Crystal, Space group, System, Method, Remark, Result, observed
RhCuTe4, P2/m, -, r2SCAN, -, density of states N(E) averaged over approximately E_F ± 0.2 eV 0.300 states/eV per atom, -
CaZrIr2, P4/mmm, -, MACE-MPA-0 (machine-learned potential), without LO-TO splitting, ω_max(Γ) 228 cm-1, -
PtS2Cl2, C2/m, +0.8% uniaxial strain along [010], DD-PBE0, -, calculated VBM–CBM gap 1.26 eV, -
CaTa2O6, C2/m, -, SevenNet-l3i5 (machine-learned potential), -, V/N 14.2 Å³ per atom, CaTa2O6 (Pnma): volume 12.41 Å³/atom (diffraction)
AgSb, Fm-3m, -, r2SCAN, -, "density of states N(E) averaged over approximately E_F ± 0.2 eV 0.495 states/eV per atom; Fermi velocity averaged over the Fermi surface 11.61 10⁵ m/s; Drude ħω_p (rms average over x, y and z) 8.877 eV; direction-averaged ρλ 7.641 10⁻¹⁶ Ω m²", -
RbNaZn2Sb2, P-3m1, -, GAM, without LO-TO splitting, ω_max(Γ) 182 cm-1, -
AlAsO4, Cmmm, -, HSE12, -, calculated lowest direct bandgap 4.094 eV, -
Ta2CuAl, I4/mmm, -, SevenNet-l3i5 (machine-learned potential), -, K_0 164 GPa, -
Cs2RbNbSe3Te, Cm, -, HSE06, -, calculated VBM–CBM gap 2.70 eV, -
CsCP, R3m, -, LAK, -, formation energy 0.35 eV per atom, -
RbZnInBr6, P312, -, PBEsol, -, electron effective mass 0.50 m0, -
Ti2GaO, R3m, -, MACE-MPA-0 (machine-learned potential), without LO-TO splitting, ω_max(Γ) 396 cm-1, -
NiSbTe, P3m1, -, rVV10, -, a 3.946 Å; length of lattice vector c 5.285 Å; ρ_calc 7.177 g/cm^3; nearest-neighbor distance averaged over all atoms 2.604 Å, -
BaTa2O6, P-31m, -, HSE06, -, formation energy -3.12 eV per atom, -
RbClF, I4/mmm, -, PBEsol, -, total (electronic + ionic) dielectric constant 8.5, -
TaWN, P4/nmm, -, PET-OMAD-S (machine-learned potential), -, K_0 321 GPa, -